{"formula": "hexagonal Y₃NiAl₃Ge₂", "sg": "No. 189", "xc": "DFT-PBEsol", "volume [Å³/atom]": 18.8, "experiment": "volume 19.31 Å³/atom (diffraction)"}
{"formula": "Mg4P2ClI", "sg": "R-3m", "xc": "DFT-r2SCAN", "formation energy [eV/atom]": -1.07}